DFT results

CaRh$_{2}$Al$_{2}$ (#127)
functional: PBEsol
density of states within about 0.2 eV of the Fermi level: 0.305 states/eV per atom
shear modulus (Hill average): 55.79 GPa
Young's modulus (Hill average): 147.0 GPa
elastic constant C11: 234.4 GPa
elastic constant C12: 114.1 GPa
elastic constant C13: 64.38 GPa

RhAg$_{8}$ (#139)
functional: r2SCAN
volume: 16.8 Å³ per atom

TiSe$_{2}$ (#227), (0 0 1) surface, film thickness 7.5 Å
functional: HSE06
calculated smallest direct gap: 0.488 eV
experiment: TiSe2 (P-3c1): band gap = 0.09 eV (film, 3 layers, 10 K, ARPES)

Li$_{2}$NbF$_{6}$ (#162), (10$\bar{1}$1) surface, film thickness 12.5 Å
functional: r2SCAN+rVV10
remark: doubtful: it includes the strain energy of another functional's geometry
surface energy: 0.50 J/m²

MgLa$_{2}$Zn$_{3}$Al$_{4}$ (#115), neutral Zn interstitial (Zn$_{\mathrm{i}}$), calculated in a cell of 30 atoms
functional: HSE12s
density of states within about 0.4 eV of the Fermi level: 0.243 states/eV per atom

YTaN$_{2}$O (#26)
functional: AM05
remark: doubtful: it includes the strain energy of another functional's geometry
energy of formation: -2.13 eV per atom

Pd6CuAl2 (Fmmm)
functional: PBEsol
energy of formation: -0.61 eV per atom

Zr$_{2}$FePt$_{9}$ (#123), W replacing Zr (W$_{\mathrm{Zr}}$), 1/4 substitution
functional: PBEsol
remark: not the ground state
substitution energy: 3.52 eV

Pd$_{2}$In$_{3}$ (#164), Cu replacing In (Cu$_{\mathrm{In}}$) (11-fold site), 1/18 substitution
functional: PBEsol
density of states within about 0.4 eV of the Fermi level: 0.322 states/eV per atom

La$_{2}$AlSi (#26)
functional: PBEsol
lowest optical phonon at the zone centre (negative if imaginary): 63.39 cm⁻¹

Sb$_{2}$Se$_{2}$Te (#166), Ru replacing Sb (Ru$_{\mathrm{Sb}}$), 1/14 substitution
functional: r2SCAN+rVV10
remark: doubtful
substitution energy: 0.44 eV

In$_{2}$AlTe$_{4}$ (#121), neutral vacant Te site (Va$_{\mathrm{Te}}$), 28-atom supercell, elemental reference states
functional: PBEsol
remark: doubtful: it relaxed to a cell whose proportions differ from the given one's by over 8%
defect formation energy: 0.96 eV

Ru$_{2}$NiGeSi$_{2}$ (#123), (1 1 0) surface, film thickness 6.3 Å
functional: r2SCAN
work function: 4.89 eV

Zr3Au2In (P4/mmm), (110) surface, 8.7 Å film
functional: HSEsol
remark: doubtful: it includes the strain energy of another functional's geometry
surface energy: 1.60 J/m²

Na$_{4}$CdAs$_{2}$ (#166), Sn replacing As (Sn$_{\mathrm{As}}$), 1/14 substitution
functional: PBEsol
net spin moment of the cell: 1 μB
largest spin moment on one atom: 0.121 μB

FePt$_{3}$ (#139), (1 0 0) surface, film thickness 3.9 Å
functional: r2SCAN
density of states within about 0.2 eV of the Fermi level: 0.815 states/eV per atom
spin polarisation near the Fermi level: -41.99 %
largest spin moment on one atom: 3.524 μB

KRbAsOF$_{5}$ (#44)
functional: PBEsol
volume: 16.6 Å³ per atom

Ge$_{2}$Si$_{5}$C$_{5}$ (#156), Ga replacing Si (Ga$_{\mathrm{Si}}$) (site 3 of 5), 1/20 substitution
functional: HSE06
substitution energy: -0.17 eV

Cs$_{2}$NaFeCl$_{6}$ (#139), S replacing Cl (S$_{\mathrm{Cl}}$), 1/18 substitution
functional: r2SCAN+rVV10
net spin moment of the cell: 14 μB
largest spin moment on one atom: 4.062 μB

YRh2Zn4 (P42/mnm)
functional: r2SCAN+SOC
density of states within about 0.4 eV of the Fermi level: 0.415 states/eV per atom

MoBiF$_{6}$ (#148)
functional: r2SCAN
lattice constant a: 5.382 Å
lattice constant c: 15.48 Å

Mn3Co (Fm-3m)
functional: PET-OMat-S (machine-learned potential)
longitudinal speed of sound in a polycrystal: 4.837 km/s
transverse speed of sound in a polycrystal: 2.804 km/s
elastic Debye temperature: 406.0 K

B1 GaN, (1 1 0) surface, film thickness 7.5 Å
functional: HSE12
ionization potential: 5.21 eV
experiment: GaN (P63mc): ionisation energy = 7.5 eV (p-type; sum of electron affinity and band gap)

Sr$_{5}$IrSnN$_{2}$ (#123), neutral antisite Ir on the Sn sublattice (Ir$_{\mathrm{Sn}}$), 36-atom supercell, elemental reference states
functional: r2SCAN
remark: not the ground state; doubtful
defect formation energy: 3.27 eV